Calculated properties

crystal & symmetry & system & lab value & method & remark & result \\
\hline
monoclinic Pb$_4$S$_2$SeTe & #10 & neutral lead-site vacancy (next to 3 S, 2 Se and 1 Te), simulation box of 32 atoms & - & DFT (PBE) & - & mean radial displacement of the defect's first coordination shell (positive outward) 0.122 Å; largest atomic shift in the host crystal 0.282 Å \\
orthorhombic CaPbSnHfO$_6$ & #25 & - & - & DFT (PBE) & doubtful: the cell and its end members may not have kept one structure & enthalpy of mixing ΔH$_{mix}$ from the P4mm end members Pb$_2$SnHfO$_6$ and Ca$_2$SnHfO$_6$ 0.455 meV/atom \\
tetragonal TaNb$_2$C$_3$ & #139 & (001) slab, 13.4-Å-thick slab & - & DFT (PBEsol) & - & work function Φ 3.6 eV \\
trigonal Pr$_2$O$_2$Se & #164 & - & a = 4.011, c = 7.055 Å (diffraction), density 6.65 g/cm³ (hexagonal) & DFT (PBEsol) & - & a 3.912 Å; lattice constant c 6.927 Å; calculated density 7.106 g/cm3; avg. NN distance r$_{NN}$ 2.470 Å; shortest interatomic distance 2.334 Å \\
rhombohedral TaMo$_4$ & #166 & (0001) slab, 9.1-Å-thick slab & - & EAM (force field) & - & surface energy γ 2.6 J/m^2 \\
orthorhombic Hf$_3$ZrO$_8$ & #25 & neutral oxygen-site vacancy (site 6 of 6), simulation box of 24 atoms & - & DFT (PBE) & - & largest atomic shift in the host crystal 0.112 Å \\
cubic LiSc$_2$Pt & #225 & yttrium substitutional on scandium, sublattice concentration 1/16 & - & DFT (r2SCAN) & - & substitution energy 0.3 eV \\
monoclinic Sb$_4$Se$_3$Te$_3$ & #12 & two-dimensional structure, 1L & - & DFT-LDA & - & electron affinity 4.6 eV \\
Ta4N5 & I4/m & O substituting for N (5-fold site), 1 in 20 & - & DFT (PBEsol) & - & substitution energy -1.3 eV \\
NbWS2Se2 & Pm & - & - & rVV10 & - & volume per atom 21 Å^3/atom \\
löllingite (FeAs$_2$) & - & neutral arsenic antisite on the iron site, simulation box of 24 atoms & - & DFT (PBEsol) & - & mean radial displacement of the defect's first coordination shell (positive outward) 0.195 Å; largest atomic shift in the host crystal 0.233 Å \\
trigonal HfTaNbC$_3$ & #156 & neutral tantalum antisite on the hafnium site, simulation box of 24 atoms & - & DFT (r2SCAN) & - & mean radial displacement of the defect's first coordination shell (positive outward) -0.033 Å; largest atomic shift in the host crystal 0.034 Å \\
monoclinic Ge$_2$SSe & #11 & two-dimensional structure, 1L & Ge2SSe (alloy, Pnma): ionisation energy 5.6 eV (XPS) & SCAN & - & VBM depth below vacuum 4.8 eV \\
orthorhombic CuAl$_4$ & #71 & (110) slab, 9.0-Å-thick slab & - & DFT-LDA & - & surface energy γ 1.0 J/m^2 \\
monoclinic WMoTe$_4$ & #8 & - & - & MACE-MPA-0+D3(BJ) (machine-learned potential) & - & heat of formation -0.2 eV atom⁻¹ \\
rutile VO2 & P42/mnm & (001) surface, 7.0 Å film & - & DFT (r2SCAN) & - & DOS within ~0.2 eV of E$_F$ 0.335 states/eV per atom; spin polarization ratio near the Fermi energy 99.85 %; largest on-site spin moment 0.991 μ_B \\